Simulation summary

compound	symmetry	case	functional	remark	result	measured
GaN (gallium(III) nitride)	-	under biaxial strain of +3% in the (0001) plane	PBE+D3	-	mh* (harmonic average over directions) 0.361 mₑ	unstrained GaN (wurtzite, P63mc): hole mass = 0.8 m_e
Fe9Ir3B4	Pm	-	GGA-PBE	-	ΔEf -0.21 eV/atom	-
GeSi₇	P-43m, cubic	-	PET-OMAD-S (machine-learned potential)	-	volume 20.3 Å^3/atom	-
wurtzite beryllium telluride	-	-	WC	-	calculated energy band gap 2.14 eV	BeTe (zinc blende, F-43m): band gap = 2.8 eV (300 K, indirect, optical reflection)
AlB₅As₆	Amm2, orthorhombic	pressure: 1 GPa	PBE+D3(BJ)	-	longest As–X distance (X = first-shell neighbor) 2.033 Å; volumetric change -3.328 %	-
RbLiO₈Br₂	R3m, rhombohedral	-	PBE+D3(BJ)	doubtful	mh* (harmonic average over directions) 4.308 mₑ	-
Cr3P	I-4	+1.5% biaxial strain in the (001) plane	DFT-LDA	doubtful: the average over energy may be far from the value at the Fermi level itself, and can even change the other way	density of states within about 0.4 eV of the Fermi energy 1.029 states/eV per atom	-
Pd₃Ni₃GeSi₂	P-6, hexagonal	pressure: 16 GPa	GGA-PBEsol	-	volume 11.8 Å^3/atom	-
LaTaO₄ (lanthanum tantalate)	C2/c, monoclinic	-	GGA-PBEsol	-	volume 13.5 Å^3/atom	LaTaO4 (Cmc21): volume = 13.70 Å³/atom (diffraction)
K₄InTaCl₁₂	R-3m, rhombohedral	-	GGA-PBEsol	doubtful	electron band mass 1.81 mₑ	-
Fe2SbTe	P-6m2	-	GGA-PBEsol	-	frequency of the lowest Γ-point optical mode (negative values denote imaginary frequencies) 148.9 cm⁻¹	-
ThSi (thorium monosilicide)	Pm-3m, cubic	-	WC	-	density of states within about 0.2 eV of the Fermi energy 1.494 states/eV per atom; average electron speed at the Fermi level 3.626 10⁵ m/s	-
MgZnSSe	Pmm2	+2% uniaxial strain along [001]	GGA-PBE	-	unit-cell parameter a 3.992 Å; cell parameter along the b axis 4.025 Å; lattice parameter c 5.844 Å; D_calc 3.550 g/cm3; average nearest-neighbour interatomic distance 2.439 Å; shortest center-to-vertex distance in the Mg coordination polyhedron 2.472 Å	-
VMo₃P₄	Pmm2, orthorhombic	+2% uniaxial strain parallel to [001]	PET-MAD-S 1.6 (machine-learned potential)	-	volume 14.3 Å^3/atom	-
GeSi₃O₈	C2, monoclinic	-1.2% uniaxial strain parallel to [010]	HSE06@PBE	-	calculated minimum direct band gap 6.749 eV	-
CuGaSSe	P3m1, trigonal	under biaxial strain of -1% in the (11-20) plane	PBE+D3	-	density of states within about 0.2 eV of the Fermi energy 0.258 states/eV per atom; average electron speed at the Fermi level 2.434 10⁵ m/s	-
TaWSe₂Te₂	P3m1, trigonal	under biaxial strain of +0.75% in the (0001) plane	PBE+D3(BJ)	-	total energy per atom referenced to zero strain 0.629 meV per atom; half-trace of the in-plane stress tensor (compression negative) 0.906 GPa	-
Zn4S2SeTe	P3m1	-	PET-OMat-S (machine-learned potential)	-	volume 23.3 Å^3/atom	-
FePt2Ni3	P4/mmm	+2% biaxial strain in the (001) plane	PET-OMat-S (machine-learned potential)	-	volume 12.8 Å^3/atom	-
rocksalt lead(II) selenide	Fm-3m, cubic	-	GW (G₀W₀@PBE)	-	calculated energy band gap 0.73 eV	band gap = 0.26 eV (295 K, optical absorption edge)
YAl₂N₃	Immm, orthorhombic	-	GGA-PBEsol	-	D_calc 4.858 g/cm3; average nearest-neighbour interatomic distance 2.067 Å; unit-cell parameter a 3.025 Å; cell parameter along the b axis 4.570 Å; lattice parameter c 9.145 Å; Al-site bond length averaged over the 6 nearest neighbours 2.148 Å	-
MnFeNi	I4mm, tetragonal	under biaxial strain of +1.5% in the (001) plane	GGA-PBEsol	-	volume 10.3 Å^3/atom	-
Sr₂HfTiO₆	I4/m, tetragonal	-	GGA-PBE	doubtful	electron band mass 0.81 mₑ	-
PtNiSi₂	Pmc2₁, orthorhombic	pressure: 5 GPa	GGA-PBEsol	-	calculated energy band gap 0.00 eV	-
Pb₃S₂Te	I4/mmm, tetragonal	-	r2SCAN+rVV10	-	volume 29.1 Å^3/atom	-
InGa₂AlAs₄	R3m, rhombohedral	-3% uniaxial strain parallel to [0001]	GGA-PBE	-	calculated minimum direct band gap 0.242 eV	-
cubic RbPbBr3	Pm-3m	-	SevenNet-0 (machine-learned potential)	without LO-TO splitting	highest phonon wavenumber at q = 0 (without LO–TO splitting) 85 cm⁻¹	-
MgZn₃O₄	I-42m, tetragonal	under biaxial strain of -1.5% in the (100) plane	rigid-ion Morse (force field)	-	total energy per atom referenced to zero strain 1.361 meV per atom; half-trace of the in-plane stress tensor (compression negative) -1.282 GPa	-
P (phosphorus)	-	free-standing 2D crystal	vdW-DF-cx	-	calculated energy band gap 0.77 eV	-
MgGeN₂ (magnesium germanium nitride)	P3m1, trigonal	pressure: 12 GPa	PBE+D3(BJ)	-	volume 11.1 Å^3/atom	-
tetragonal PTO	-	-	HSE03	-	calculated energy band gap 2.86 eV	-
CO₂ (carbon dioxide)	P6₂22, hexagonal	-	rev-vdW-DF2	-	electron band mass 1.21 mₑ	-